{"compound": "hexagonal TiB₂", "method": "r2SCAN", "volume per atom [A^3/atom]": 8.5, "lab value": "volume 8.59 Å³/atom (diffraction)"}